DFT results

## pyrochlore Gd$_2$Hf$_2$O$_7$
DFT (r2SCAN) results
EFG V$_{zz}$ (Gd): -20.1 ×10²¹ V/m²
asymmetry parameter of the electric field gradient at Gd: 0.00
Gd quadrupolar coupling constant C$_Q$ (absolute value): 616 MHz
Gd NQR frequency ν$_{NQR}$ (highest line): 308 MHz
EFG V$_{zz}$ (Hf): 35.2 ×10²¹ V/m²
asymmetry parameter of the electric field gradient at Hf: 0.00

## intermetallic MnFe$_6$Al$_5$ in Cmmm
DFT (r2SCAN) results
closest Fe–Al contact distance: 2.51 Å
closest Mn–Fe contact distance: 2.52 Å

## magnesium cadmium indium sulfide MgCdIn$_4$S$_8$ in R3m
DFT (r2SCAN) results
Cd 4d PDOS per atom integrated over occupied states: 10
barycentre of the filled part of the Cd 4d band referenced to the valence band edge E$_v$: -7.42 eV
In 5s PDOS per atom integrated over occupied states: 0.9
barycentre of the filled part of the In 5s band referenced to the valence band edge E$_v$: -5.81 eV
In 5p PDOS per atom integrated over occupied states: 1.5
S 3p PDOS per atom integrated over occupied states: 4.8

## beta-BaF$_6$Zr
DFT (r2SCAN) results
effective hole mass parallel to a: 1.4 mₑ
c-axis hole mass m$_h$,c: 9.1 mₑ
hole mass along the b-axis: 19 mₑ

## V3Zn3Al in P63/m
DFT (r2SCAN) results
cell volume per atom: 14.1 Å³ per atom

## CuGe$_4$O$_{12}$Tb$_2$ in P$\bar{1}$
DFT (r2SCAN) results
electron effective mass: 29.00 mₑ

## intermetallic YScMg$_2$ in P4/mmm
DFT (r2SCAN) results
magnetic moment per atom: 0.10 μ_B/atom

## Ag2AsSe2S in Cmc21
r2SCAN+rVV10 results
plasma frequency ω$_p$: 2.00 eV
Fermi-surface rms average of v$_F$: 3.71 ×10⁵ m/s
ρ·λ: 48.6 ×10⁻¹⁶ Ω m²
minimum plasma frequency: 0.97 eV
ħω_p (max): 3.11 eV
ρλ product along the best axis: 22.5 ×10⁻¹⁶ Ω m²

## intermetallic MgHfCu$_2$ in Fm$\bar{3}$m
DFT (r2SCAN) results
mean Bader effective charge Q$_B$ of Mg: 1.57 e
mean Bader effective charge Q$_B$ of Hf: 1.34 e
mean Bader effective charge Q$_B$ of Cu: -1.46 e

## strontium indium arsenide SrIn$_2$As$_2$ in P6$_3$/mmc
r2SCAN+rVV10 results
In 5s PDOS per atom integrated over occupied states: 1.1
barycentre of the filled part of the In 5s band referenced to the valence band edge E$_v$: -6.24 eV
In 5p PDOS per atom integrated over occupied states: 1.8
As 4s PDOS per atom integrated over occupied states: 1.6
barycentre of the filled part of the As 4s band referenced to the valence band edge E$_v$: -11.18 eV
As 4p PDOS per atom integrated over occupied states: 4.1

## Zr3Ga5 in Cmcm
DFT (r2SCAN) results
Zr 4d PDOS per atom integrated over occupied states: 3.2
Zr 4d-band center vs. E$_F$ (occupied states): -2.12 eV
Ga 4s PDOS per atom integrated over occupied states: 1.0
Ga 4s-band center vs. E$_F$ (occupied states): -6.84 eV
Ga 4p PDOS per atom integrated over occupied states: 2.2
Ga 4p-band center vs. E$_F$ (occupied states): -3.37 eV

## iron aluminum oxide FeAlO$_3$ in Pnma
r2SCAN+U results
hole mass along the b-axis: 3.7 mₑ
c-axis hole mass m$_h$,c: 4.1 mₑ
effective hole mass parallel to a: 6.2 mₑ

## intermetallic Zr$_3$Pt$_3$In$_2$Al in Amm2
DFT (r2SCAN) results
worst-axis ρ$_{0λ}$: 412 ×10⁻¹⁶ Ω m²

## CsLaTe3O8 in P-1
DFT (r2SCAN) results
theoretical smallest direct gap including spin–orbit coupling (SOC): 4.01 eV

## Bi$_2$FLaO$_4$ in P4/mmm
r2SCAN shifted to the HSE06 gap results
theoretical blueshift of the absorption onset from the bandgap: 0.47 eV
absorption threshold for vertical transitions at α = 10 μm⁻¹: 3.99 eV
direct optical absorption coefficient α at λ = 589 nm: 0.00 per μm
ideal solar conversion efficiency of a 0.5 micron thick PV cell without phonon-assisted absorption: 9.3 %

## α-O$_8$P$_2$Sr$_3$
DFT (r2SCAN) results
K$_0$: 96 GPa
measured: bulk modulus = 89.5 GPa (powder, room-temperature synchrotron XRD in multianvil press to 20 GPa)

## Ni5Ir2Ga in Fmmm
DFT (r2SCAN) results
cell volume per atom: 12.0 Å³ per atom

## Nd3CoGaS7 in P63
DFT (r2SCAN) results
S 3p PDOS per atom integrated over occupied states: 4.7
barycentre of the filled part of the S 3p band referenced to the valence band edge E$_v$: -2.41 eV

## Fe2Pd6Ga in C2/m
DFT (r2SCAN) results
worst-axis ρ$_{0λ}$: 16.4 ×10⁻¹⁶ Ω m²
degree of spin polarization of the current: 48 %

## intermetallic SrCaCu$_2$Zn$_2$ in P$\bar{3}$m1
DFT (r2SCAN) results
closest Cu–Zn contact distance: 2.49 Å
closest Ca–Cu contact distance: 3.11 Å
closest Sr–Zn contact distance: 3.34 Å

## P$_2$Pa$_6$STe$_3$ in C2/m
r2SCAN+rVV10 results
cell volume per atom: 24.8 Å³ per atom

## Pb2(CO3)F2 in Pbcn
DFT (r2SCAN) results
ratio of bulk modulus to shear modulus: 2.67
longitudinal wave velocity: 3.38 km/s
transverse wave speed c$_T$: 1.69 km/s
average acoustic velocity: 1.90 km/s
Debye temperature θ$_D$: 232 K
minimum phonon thermal conductivity: 0.64 W/m-K

## BBe$_2$F$_2$KO$_3$ in R$\bar{3}$c
DFT (r2SCAN) results
ratio of bulk modulus to shear modulus: 1.32
longitudinal wave velocity: 6.66 km/s
transverse wave speed c$_T$: 4.09 km/s
average acoustic velocity: 4.51 km/s
Debye temperature θ$_D$: 593 K
minimum phonon thermal conductivity: 1.6 W/m-K

## intermetallic Mg$_2$CuAu in Fm$\bar{3}$m
DFT (r2SCAN) results
average Bader volume of Mg: 5.7 Å³
average Bader volume of Cu: 21.1 Å³
average Bader volume of Au: 32.7 Å³